Calculated properties

HSE06 gives Cr2MnGeS6 in R3 (R3 order with 100% unlike pairs) a magnetization M of 1.1 μ_B/atom.
PBEsol gives Co4Al3 in I4/mmm (remark: doubtful) a magnetization M of 0.7 μ_B/atom.
PBEsol+SOC gives SnCo2Mn in Fm-3m (+1% uniaxial strain along [110]) a magnetization M of 1.3 μ_B/atom. Experimentally, unstrained SnCo2Mn (Fm-3m) has a saturation moment per atom of 1.27 μB.
PBEsol predicts that VSc3O6 in R3 has a magnetization M of 0.2 μ_B/atom.
PBEsol+SOC gives Fe2MnGe3 in Cmmm a magnetization M of 0.8 μ_B/atom.
r2SCAN+rVV10 predicts that CsVSb in P4/nmm has a magnetization M of 0.0 μ_B/atom.
PBEsol+SOC gives fct PtCo (+1% uniaxial strain along [001], other dimensions held) a magnetization M of 1.1 μ_B/atom. Experiment gives unstrained PtCo (P4/mmm) a net moment of 1.2 μB/atom.
HSE06 predicts that Co2Pt3Ni3 in Pm has a magnetization M of 1.1 μ_B/atom.
PBE0 gives CsFeF6 in R-3m a magnetization M of 0.4 μ_B/atom.
MGGAC predicts that Ir4FeSr2Ge3 in P-4m2 (+0.75% uniaxial strain along [110]) has a magnetization M of 0.4 μ_B/atom.
PBEsol+SOC predicts that Pt3Co in Pm-3m (+1% biaxial strain in the (110) plane) has a magnetization M of 0.7 μ_B/atom. In experiments on unstrained Co0.25Pt0.75 (Pm-3m), the saturation moment per atom is 0.7 μB.
HSE06 predicts that FeRbCs2F6 in I4/m has a magnetization M of 0.5 μ_B/atom.
HSE06 gives RhMgBa2O6 in Fm-3m (remark: not the ground state) a magnetization M of 0.3 μ_B/atom.
HSE06 predicts that VTa2HfO8 in C222 (at 12 GPa) has a magnetization M of 0.2 μ_B/atom.
r2SCAN predicts that HfTaV2O6 in R3 (at 20 GPa) has a magnetization M of 0.1 μ_B/atom.
PBEsol gives NiCo2Si2 in P3m1 (on the lattice of Pd2NiSi2) a magnetization M of 0.3 μ_B/atom.